Crystal; Space group; System; Functional; Remark; Result; measured
Co2B (dicobalt boride); -; (101) film, roughly 8 Å in thickness, outermost B sites occupied by P; GGA-PBEsol; -; "N(E) within ~0.2 eV of E_F 1.018 states/eV per atom; degree of spin polarisation around E_F -42.57 %; max. atomic spin moment m_s 1.096 Bohr magnetons"; -
Fe (elemental iron); #225; (111)-oriented surface, 11.8 Å thick film; DFT-LDA; doubtful; WF 5.13 eV; Fe (Im-3m): work function 4.81 eV ((111) face)
2H beta-gallium monoselenide; -; sheet, 3-layer; PBE+D3(BJ); -; energy of cleavage 0.31 J/m2; -
SnTiS4; #74; (110)-oriented surface, 10.0 Å thick film; HSE; -; calculated minimum vertical band gap 1.693 eV; -
ordered Pt2Ge0.5Si0.5; #12; -; PET-OMAD-S (machine-learned potential); -; "G_Hill 53.10 GPa; Young's modulus E in the Hill approximation 146.6 GPa; ν (Hill average) 0.380; longitudinal sound speed in the polycrystalline material 4.218 km/s; polycrystalline shear wave velocity 1.857 km/s; Θ_D (elastic) 248.5 K"; -
OsMg2H6; #225; (111)-oriented surface, 11.5 Å thick film; SCAN; -; IP 5.31 eV; -
ZnMg5O6; #12; In_Mg (site 3 of 3), 1/10 substitution; optB88-vdW; doubtful: it includes the strain energy of another functional's geometry; energy of substitution 5.26 eV; -
Hg2Sr3; #127; V_Sr× (6-fold site), cell size N_atoms = 30; GGA-PBE; -; "mean radial shift ⟨Δr⟩ of the defect's first neighbours (negative if inward) 0.089 Å; greatest distance moved by any host atom 0.293 Å"; -
PdTa2S6; #12; sheet, 1-layer slab; WC; -; WF 5.66 eV; -
ScGaO3; R3c; Sn substituting for Sc, 25% Sn; HSE06+D3(BJ)-ATM; doubtful; total spin moment per cell 1 Bohr magnetons; -
Si3CGe2; #119; P_C, 1/5 substitution; GGA-PBEsol; doubtful: it includes the strain energy of another functional's geometry; energy of substitution -2.24 eV; -
face-centered cubic elemental tin; -; (111)-oriented surface, 5.6 Å thick film; GGA-PBE; -; N(E) within ~0.2 eV of E_F 0.408 states/eV per atom; -
PbSeO3 (lead(II) selenite); #11; sheet, 1-layer slab; HSE06@PBE; -; calculated minimum vertical band gap 5.011 eV; bulk PbSeO3 (P21/m): band gap 3.17 eV
Ge3C; #156; -; GFN1-xTB (tight binding); -; N(E) within ~0.4 eV of E_F 0.133 states/eV per atom; -
VS2 (vanadium(IV) sulfide); #164; -; GGA-PBE; -; N(E) within ~0.4 eV of E_F 0.601 states/eV per atom; -
Co6Ir; #148; -; GGA-PBEsol; -; "unit cell dimension a 6.596 Å; unit-cell edge length c 6.101 Å; theoretical density 11.83 g cm⁻³; ⟨d_NN⟩ 2.453 Å; closest atom–atom distance 2.444 Å"; -
Y2O3 (yttrium(III) oxide); #167; -; MACE-MPA-0 (machine-learned potential); -; formation enthalpy -3.66 eV per atom; Y2O3 (Ia-3): formation enthalpy -1900 kJ/mol, or -3.9 eV/atom (298 K)
Ru2B3; P63/mmc; (10-10) surface, 7.5 Å film; GGA-PBEsol; -; N(E) within ~0.2 eV of E_F 0.407 states/eV per atom; -
AlGaBAs3; #156; Zn_Ga, 1/9 substitution; GGA-PBE; -; "calculated energy gap between occupied and unoccupied states 0.000 eV; calculated maximum bandgap in the neighbourhood of the Fermi energy 0.251 eV"; -
GaIn2P3; #44; (100)-oriented surface, 6.0 Å thick film; HSE06@PBE; -; calculated electronic band gap 1.13 eV; -
AgCo; #166; -; GGA-PBEsol; -; average volume per atom 13.7 Å³ per atom; -
rock-salt thallous bromide; #225; (001)-oriented surface, 10.2 Å thick film; PBE0@PBE; -; calculated minimum vertical band gap 4.153 eV; bulk TlBr (Pm-3m): smallest direct gap 3.05 eV (optical)
ordered WS1.5Se0.5; #6; sheet, 1-layer slab; rev-vdW-DF2; -; IP 5.72 eV; -
GeBiSbSe4; -; sheet; rev-vdW-DF2; doubtful; WF 5.00 eV; -